Simulation summary

crystal & symmetry & system & functional & remark & highest phonon wavenumber at q = 0 (without LO–TO splitting) [cm^-1] & experiment \\
\hline
KAlZr$_{2}$O$_{6}$ & Fm$\bar{3}$m & - & MACE-MPA-0 (machine-learned potential) & without LO-TO splitting & 805 & - \\
ZrSiO$_{4}$ & Cmmm & P = 12 GPa & MACE-MPA-0 (machine-learned potential) & without LO-TO splitting & 862 & ZrSiO4 (zircon, tetragonal, I41/amd) at ambient pressure: highest zone-centre phonon = 1008 cm⁻¹ (Raman spectroscopy) \\